Simulation summary

monoclinic Cr₂Ti₅N₇ (space group No. 12), C2/m order with 48% unlike pairs by DFT (PBEsol) => density of states within about 0.4 eV of the Fermi energy 0.404 states/eV per atom, spin polarization near E_F -18.89 %, highest spin magnetic moment among all atomic sites 1.703 μ_B, total energy minus that of the C2/m configuration in which 38% of pairs are unlike -5.635 meV/atom
orthorhombic V₃TaO₈ (space group No. 47), on the lattice of TaNb3O8 by DFT (PBE) => density of states within about 0.4 eV of the Fermi energy 0.524 states/eV per atom, spin polarization near E_F 90.93 %, highest spin magnetic moment among all atomic sites 1.604 μ_B
trigonal MoWN₂ (space group No. 156), +1.5% biaxial strain in the (0001) plane, other dimensions held by r2SCAN meta-GGA => density of states within about 0.4 eV of the Fermi energy 0.385 states/eV per atom
rhombohedral FeCo (space group No. 166) by WC => density of states within about 0.4 eV of the Fermi energy 1.391 states/eV per atom, highest spin magnetic moment among all atomic sites 1.482 μ_B [observed: FeCo (Pm-3m): ordered moment 2.8 μB (for Fe, ordered alloy, approximate, neutron diffraction and magnetization)]
Sn4Si4C5Ge3 (space group P3m1), +1.5% biaxial strain in the (10-10) plane by rev-vdW-DF2 => density of states within about 0.4 eV of the Fermi energy 0.149 states/eV per atom, energy difference ΔE with respect to the unstrained lattice 3.557 meV/atom, average in-plane stress (tensile positive) 2.059 GPa
monoclinic Nb₄TaZrN₆ (space group No. 12), +1% biaxial strain in the (100) plane by vdW-DF2 => density of states within about 0.4 eV of the Fermi energy 0.319 states/eV per atom
cubic Ga₃In₅Pt₄ (space group No. 215) by AM05 (remark: doubtful) => density of states within about 0.4 eV of the Fermi energy 0.363 states/eV per atom
monoclinic Pt₃HfTe₈ (space group No. 12) by r²SCAN+rVV10 (remark: doubtful: it relaxed to a cell whose proportions differ from the given one's by over 8%) => density of states within about 0.4 eV of the Fermi energy 0.309 states/eV per atom, polycrystalline shear modulus in the Voigt-Reuss-Hill approximation 15.54 GPa, Young's modulus (Voigt–Reuss–Hill average) 39.86 GPa, Poisson's ratio (Voigt–Reuss–Hill average) 0.282
monoclinic SnVSe₄ (space group No. 10), -3% uniaxial strain along [010] by DFT-LDA => density of states within about 0.4 eV of the Fermi energy 0.566 states/eV per atom, highest spin magnetic moment among all atomic sites 0.802 μ_B
monoclinic Ge₆SiC₅ (space group No. 8), at 4 GPa by vdW-DF-cx => density of states within about 0.4 eV of the Fermi energy 0.188 states/eV per atom
trigonal NbTaTe₄ (space group No. 164) by PBE+D3(BJ) => density of states within about 0.4 eV of the Fermi energy 0.576 states/eV per atom
InMn2AlSn2 (space group P4mm), no spin by DFT-LDA => density of states within about 0.4 eV of the Fermi energy 1.160 states/eV per atom, ΔE vs. FM start 355.7 meV per Mn atom
Hf3Ta3BC5 (space group Cm), -0.8% biaxial strain in the (001) plane by r2SCAN meta-GGA => density of states within about 0.4 eV of the Fermi energy 0.244 states/eV per atom
W4GaS8 (space group F-43m), +0.75% biaxial strain in the (001) plane by DFT (PBE) (remark: doubtful: the average over energy may be far from the value at the Fermi level itself, and can even change the other way) => density of states within about 0.4 eV of the Fermi energy 0.375 states/eV per atom
cubic Cr₄AlCuS₈ (space group No. 216), at 8 GPa by DFT (PBEsol) => density of states within about 0.4 eV of the Fermi energy 0.208 states/eV per atom, spin polarization near E_F 23.17 %, highest spin magnetic moment among all atomic sites 2.606 μ_B [observed: Cr4AlCuS8 (F-43m) at ambient pressure: ordered moment 2.2 μB (for Cr, 2 K, powder neutron diffraction)]
monoclinic ReWTe₄ (space group No. 6) by PBE+rVV10L => density of states within about 0.4 eV of the Fermi energy 0.398 states/eV per atom
tetragonal NaGe₅ (space group No. 113), +1% uniaxial strain along [110] by r2SCAN meta-GGA => density of states within about 0.4 eV of the Fermi energy 0.182 states/eV per atom, uniaxial stress (tension positive) 1.357 GPa
tetragonal Sn₃Eu (space group No. 123) by r2SCAN meta-GGA => density of states within about 0.4 eV of the Fermi energy 0.674 states/eV per atom, highest spin magnetic moment among all atomic sites 6.485 μ_B
tetragonal GaAuTe₂ (space group No. 140) by DFT (PBEsol) => density of states within about 0.4 eV of the Fermi energy 0.526 states/eV per atom
rhombohedral PbMo₆S₈ (space group No. 148) by DFT (PBE) (remark: doubtful) => density of states within about 0.4 eV of the Fermi energy 0.495 states/eV per atom
monoclinic Ni₂Co₃Si₁₀ (space group No. 12), -4.5% biaxial strain in the (001) plane by DFT (PBEsol) => density of states within about 0.4 eV of the Fermi energy 0.196 states/eV per atom, energy difference ΔE with respect to the unstrained lattice 54.77 meV/atom, average in-plane stress (tensile positive) -16.33 GPa
orthorhombic CrW₂O₉ (space group No. 65) by MS2 => density of states within about 0.4 eV of the Fermi energy 0.241 states/eV per atom
monoclinic CrMoGe₂S₂ (space group No. 10), +1.5% biaxial strain in the (001) plane by DFT (PBEsol) => density of states within about 0.4 eV of the Fermi energy 0.610 states/eV per atom, highest spin magnetic moment among all atomic sites 1.350 μ_B, energy difference ΔE with respect to the unstrained lattice 2.757 meV/atom, average in-plane stress (tensile positive) 1.674 GPa
trigonal InCuAg₂ (space group No. 156), at 2 GPa by DFT (PBE) => density of states within about 0.4 eV of the Fermi energy 0.294 states/eV per atom